First-principles data

| Compound | Space group | System | measured | Method | Remark | Result |
|---|---|---|---|---|---|---|
| (100)-oriented γ''-Ni<sub>3</sub>Nb surface | - | 7.3 Å film | - | PBE | - | surface energy per unit area 2.55 J/m^2 |
| (010)-oriented SrCaSn surface | #62 | 10.3 Å film | - | PBE | - | ionization potential 2.98 eV |
| ZrGa<sub>3</sub> | #139 | Nb<sub>Zr</sub>, 1 in 9 | - | PBEsol | - | energy of substitution 0.69 eV |
| Sc<sub>6</sub>Y<sub>3</sub>GaN<sub>10</sub> | #38 | - | - | PBEsol | - | mean separation ⟨d⟩ between yttrium and its 6 closest neighbors 2.343 angstrom |
| CaMgWMoO8 | I-4 | - | - | PBE | doubtful: the cell and its end members may not have kept one structure | alloy formation enthalpy from the C2 parent compounds Ca<sub>2</sub>WMoO<sub>8</sub> and Mg<sub>2</sub>WMoO<sub>8</sub> 45.30 meV/atom |
| r-BN | - | free-standing 2D crystal, 4 layers | - | rev-vdW-DF2 | - | average distance from each atom to its closest neighbor 1.451 angstrom; z<sub>max</sub> − z<sub>min</sub> of the atomic positions 9.805 angstrom; avg. interlayer spacing 3.268 angstrom |
| Ti<sub>3</sub>Ta<sub>2</sub>Si<sub>3</sub> | #40 | - | - | PET-OMAD-S (machine-learned potential) | - | formation enthalpy -0.74 eV/atom |
| 3R-MoSSe | #160 | free-standing 2D crystal, 2 layers | MoSSe (P3m1): band gap 1.96 eV (film, 1 layer, 13 K, scanning tunnelling spectroscopy) | HSE06@PBE | - | calculated band gap 1.43 eV |
| ordered Cs<sub>0.5</sub>Rb<sub>0.5</sub>BC<sub>7</sub> | #8 | neutral V<sub>B</sub>, 36-atom cell | - | revPBE | - | cell spin magnetic moment 1 μB; maximum spin magnetic moment on a single atom 0.628 μB |
| (100)-oriented CoCuGe<sub>2</sub> surface | #31 | 8.7 Å film | - | r2SCAN | - | surface energy per unit area 1.46 J/m^2 |
| Ti<sub>3</sub>Nb<sub>2</sub>N<sub>5</sub> | #12 | C<sub>N</sub> (site 3 of 3), 1 in 15 | - | PBEsol | - | lattice parameter along the a axis 10.10 angstrom; lattice parameter b 3.019 angstrom; cell parameter along the c axis 7.410 angstrom; average of the 6 shortest interatomic distances from the doping site 2.122 angstrom; relative change in mean atomic volume 0.379 % |
| MgCdZnTe<sub>3</sub> | #156 | neutral Cd<sub>Te</sub> (next to 3 Mg and 1 Zn), 24-atom cell, from the pure elements | - | PET-OMAD-S (machine-learned potential) | - | formation enthalpy 3.46 eV |